Computed values

DFT (PBEsol) run on CoCu12 (Im-3) finished: E_form = 0.15 eV atom⁻¹
r2SCAN meta-GGA run on HfTiIr6 (Fm-3m) finished: magnetic moment per atom = 0.00 μB/atom
r2SCAN+rVV10 run on tin monosulfide (P1), NSP calculation finished: calculated lowest direct bandgap = 1.40 eV; vs lab value: SnS (alpha-SnS, orthorhombic Pnma): smallest direct gap = 1.39 eV (single crystal, 27 K, spectroscopic ellipsometry)
r2SCAN meta-GGA run on ZrVIr (Amm2) finished: density = 11.18 g/cc, formation energy with respect to competing phases = 77 meV atom⁻¹, crystal binding energy relative to isolated atoms = 6.48 eV atom⁻¹, DOS(EF) = 0.59 per eV per atom
r2SCAN meta-GGA run on Ti7CuAl4(301) surface (Pm) finished: specific surface energy = 1.84 J m-2
r2SCAN meta-GGA run on LiZr2TaN4 (P4/mmm) finished: magnetic moment per atom = 0.00 μB/atom
RPBE run on Fe2CoGa(110) surface (F-43m) finished: DFT-RPBE adsorption energy E_ads of C = 1.30 eV, DFT-RPBE adsorption energy E_ads of O = -0.44 eV, DFT-RPBE ΔΔE_ads(C − O) = 1.74 eV
r2SCAN+rVV10 run on Rb2SrB3CN2 (C2) finished: density = 2.34 g/cc, formation energy with respect to competing phases = 86 meV atom⁻¹, crystal binding energy relative to isolated atoms = 5.11 eV atom⁻¹
r2SCAN meta-GGA run on RbBe2Al7V2O18 (R-3m) finished: E_form = -3.01 eV atom⁻¹
r2SCAN meta-GGA run on Li3Ti3V5Co8Ge8(10-11) surface (R3m), NSP calculation finished: specific surface energy = 1.98 J m-2
the study of a defect (r2SCAN+rVV10, against HSE06's band edges) run on Sn2SeI2 (R-3m), H_i finished: energy of formation of the defect with the Fermi energy at the gap centre, in the growth limit that favours it = 1.46 eV
r2SCAN meta-GGA run on lanthanum trialuminide (Cmcm) finished: density = 4.04 g/cc, formation energy with respect to competing phases = 9 meV atom⁻¹, crystal binding energy relative to isolated atoms = 4.15 eV atom⁻¹, DOS(EF) = 0.22 per eV per atom; vs lab value: LaAl3 (P63/mmc): density = 4.12 g/cm³ (X-ray density)
HSE06 hybrid DFT run on Al2H6B3C3P5O20 (P21) finished: E_form = -1.99 eV atom⁻¹
r2SCAN meta-GGA run on CrCoSi2 (P21) finished: E_form = -0.27 eV atom⁻¹
r2SCAN meta-GGA run on CaBiO(CO3)F (Pcca) finished: density = 5.86 g/cc, formation energy with respect to competing phases = -10 meV atom⁻¹, crystal binding energy relative to isolated atoms = 5.29 eV atom⁻¹; vs lab value: CaBiO(CO3)F (kettnerite): density = 5.8 g/cm³
r2SCAN meta-GGA run on LiFeIr2 (Fm-3m) finished: density = 14.75 g/cc, formation energy with respect to competing phases = 77 meV atom⁻¹, crystal binding energy relative to isolated atoms = 5.29 eV atom⁻¹, DOS(EF) = 0.47 per eV per atom
r2SCAN+U run on MnV2O7 (C2/c) finished: bulk modulus K = 122 GPa
r2SCAN meta-GGA run on Ti9W11N20 (Pm) finished: magnetic moment per atom = 0.00 μB/atom
HSE06 hybrid DFT run on Na8TiAs4 (Fd-3m) finished: calculated lowest direct bandgap = 1.77 eV, calculated SOC-corrected band gap = 1.72 eV
r2SCAN meta-GGA run on Li2AuSc2O4Cl (R-3m), (01-15) surface (remark: perhaps lowered by a distortion) finished: specific surface energy = 0.64 J m-2
r2SCAN meta-GGA run on Sr23O22(O2)2 (P4/mmm) finished: E_form = -2.77 eV atom⁻¹
evGW0 run on Bi8In3IrTa4O28 (P1) finished: calculated Eg = 2.57 eV
r2SCAN meta-GGA run on MnCo2(110) surface (I4/mmm) finished: specific surface energy = 2.49 J m-2
HSEsol run on Mg27Cd8SiTe36 (P-4m2) finished: volume = 33.3 A^3/atom
r2SCAN, against HSE06's band edges run on alpha-AlF3 (R-3c), interstitial Cl finished: donor ionization energy = 7.30 eV, energy of the defect's acceptor level (E_VBM = 0) = 5.46 eV, ionisation energy of the defect's deepest level with respect to the closer band edge = 5.05 eV
derived from HSE06, and from the study of self-trapping (r2SCAN, with the carrier's self-interaction removed), with any spin-orbit correction run on AgInZrF8 (Cc) finished: calculated conduction band minimum relative to the small hole polaron level, with any spin-orbit correction to Eg = 1.69 eV
r2SCAN+rVV10 run on CsBaCa2Sb2 (P4/nmm) finished: volume = 39.7 A^3/atom
r2SCAN+rVV10 run on Sn2(BF4)F3 (P21/m), no spin finished: volume = 15.1 A^3/atom; vs lab value: Sn2(BF4)F3 (P21/c): volume = 16.80 Å³/atom (diffraction)
r2SCAN meta-GGA run on Ni7Si2 (P-31m) finished: largest local moment = 1.03 Bohr magnetons, magnetization = 0.17 T, magnitude of the spin polarization at the Fermi level = 72 %
r2SCAN meta-GGA run on TiWAs4 (C2/m) finished: magnetic moment per atom = 0.00 μB/atom
HSE06 hybrid DFT run on Cs2HfO3 (Cmce) finished: calculated Eg = 4.76 eV
band alignment (HSE06, as a correction to r2SCAN) run on LaTaO4 (C2/c), (010) surface, against: SiC finished: HSE06 conduction band offset relative to cubic SiC = 2.13 eV, HSE06 valence band offset (hole barrier) from cubic SiC = 1.33 eV, HSE06 limiting barrier height for carriers from cubic SiC at the most stable facet = 1.33 eV